DFT results

DFT-PBE gives ordered W0.125Mo0.875N (#8) ((010) biaxial strain, ε = +1.5%) a volume of 10.4 A^3/atom.
SevenNet-l3i5 (machine-learned potential) predicts that SnSi2O6 (#21) (under 2 GPa pressure) has a volume of 16.1 A^3/atom.
DFT (LDA) gives Al4TeSeS2 (#156) ((0001) biaxial strain, ε = +1.5%) a volume of 24.1 A^3/atom.
PET-OMat-S (machine-learned potential) gives MoFe2B4 (#71) (uniaxially strained by -1% along [010]) a volume of 8.3 A^3/atom. Measurements on unstrained MoFe2B4 (Immm) find a volume of 8.47 Å³/atom (diffraction).
PET-OMAD-S (machine-learned potential) predicts that ordered Mg0.25Zn0.75O (#8) has a volume of 11.8 A^3/atom.
DFT-r2SCAN predicts that Ta4WHf2C7 (#8) has a volume of 11.4 A^3/atom.
PBE+U gives Sr4V2Fe7O17 (C2) a volume of 13.0 A^3/atom.
DFT-PBE predicts that InAl3P2As2 (Pmm2) (at 0.5 GPa) has a volume of 23.3 A^3/atom.
DFT (LDA) predicts that InGaPAs (#156) has a volume of 23.5 A^3/atom.
PET-OMat-S (machine-learned potential) gives FeCoNi2B4 (#25) a volume of 7.9 A^3/atom.
DFT-PBEsol predicts that Cd5S3Se2 (R3m) has a volume of 26.1 A^3/atom.
rev-vdW-DF2 gives ordered Sn0.5Ge0.5O2 (#65) (under 7.5 GPa pressure) a volume of 10.8 A^3/atom.